According to HSEsol, SnAg2BaTe4 (I222) has a volume of 33.2 Å³ per atom.
According to a learned potential, on a structure that the potential relaxed and DFT didn't, B2O3 (Aea2) has a volume by a learned potential, on a structure that it relaxed and DFT didn't of 10.27 Å³ per atom, a formation energy by a learned potential, on a structure that it relaxed and DFT didn't of -2.633 eV per atom and an energy above rivals by a learned potential, on a structure that it relaxed and DFT didn't of 53 meV per atom. Experimentally, B2O3 (P3121) has a volume of 9.05 Å³/atom (diffraction). Experimentally, B2O3 (α (hexagonal), P3121) has a formation enthalpy of -1272.8 kJ/mol (single crystal).
According to r2SCAN meta-GGA, ZnLaGe2 (Cmcm) has a volume of 21.5 Å³ per atom.
At the r²SCAN+U level, Ba4Co2O3(PO4)2 (R-3m) shows a density of 5.46 g/cm³.